formula, space group, system, theory, shear modulus [GPa], Young's modulus [GPa], observed
Mn3MoO6, "R-3, rhombohedral", -, r²SCAN+U, 50, 134, -
ThFe4Si, "P3m1, trigonal", -, DFT (r2SCAN), 52, 136, -
cubic BaCrO3, -, -, DFT (r2SCAN), 110, 274, -
Pt2Al3Si, Pn-3m, -, DFT (r2SCAN), 49, 132, -
LiMnFeIrPt2, "P4/mmm, tetragonal", -, DFT (r2SCAN), 81, 203, -
MnIn2Te3Se, Pmm2, -, r²SCAN+rVV10, 12, 33, -
Be2Sn2As3P, "C2, monoclinic", -, r²SCAN+rVV10, 49, 120, -
Mn2ZnC, "R-3m, rhombohedral", -, DFT (r2SCAN), 83, 207, -
V3MoAl2C2, "P6_3/mmc, hexagonal", -, DFT (r2SCAN), 135, 328, -
Li8TiAl7Si8, "F-43m, cubic", -, DFT (r2SCAN), 48, 117, -
scandium sesquitelluride, "R-3c, rhombohedral", -, DFT (r2SCAN), 26, 67, -
magnesium monosulfide, "P-43m, cubic", -, DFT (r2SCAN), 18, 44, -
Lu2CuFeO5, "P-6m2, hexagonal", -, r²SCAN+U, 48, 130, -
CrB2, P63/mmc, -, DFT (r2SCAN), 234.9, 550, "CrB2 (P6/mmm): shear modulus 175 GPa (single crystal, 300 K, rectangular parallelepiped resonance), Young's modulus 540 GPa"
hafnium(III) nitride, "R-3m, rhombohedral", -, DFT (r2SCAN), 176, 435, "HfN (Fm-3m): Young's modulus 420 GPa (ceramic, 298 K, 5% porosity); HfN (cubic, Fm-3m): shear modulus 202 GPa"
Ag5HgIn2, "Amm2, orthorhombic", -, r²SCAN+rVV10, 26, 72, -
selenious anhydride, "Pbcm, orthorhombic", no spin, r²SCAN+rVV10, 21.1, 51.7, -
V5SiO12, P2/m, -, r²SCAN+U, 139, 356, -
Lu2Cu2O5, Pna21, -, r²SCAN+U, 60, 158, -
Rb2HfIrO6, Fm-3m, -, DFT (r2SCAN), 112, 276, -
Sc2Co2Pd2CdIn, "P4mm, tetragonal", -, DFT (r2SCAN), 50, 130, -
CsRbKAuPb3Sn, Pmn21, -, r²SCAN+rVV10, 8, 22, -
MgV2O3, I4/mmm, -, r²SCAN+U, 110, 274, -
OsVO4, I41md, -, r²SCAN+U, 104, 272, -
Fe5Ir7, "Cmmm, orthorhombic", -, DFT (r2SCAN), 135, 347, -
AlBrF4, "P2_1/c, monoclinic", -, DFT (r2SCAN), 33, 77, -
CdIn2GeAs4, "P-42m, tetragonal", -, r²SCAN+rVV10, 28, 72, -
Ti4Fe3Rh4Sn4, "P-43m, cubic", -, DFT (r2SCAN), 66, 173, -
ThCo2, P4332, -, DFT (r2SCAN), 15, 43, -
Fe2Mo2O9, "Cmc2_1, orthorhombic", -, r²SCAN+U, 29, 66, -
H2Si3CO5, "Fmm2, orthorhombic", -, r²SCAN+rVV10, 25, 56, -
Sc2RuAl, "Fm-3m, cubic", -, DFT (r2SCAN), 45.6, 121, -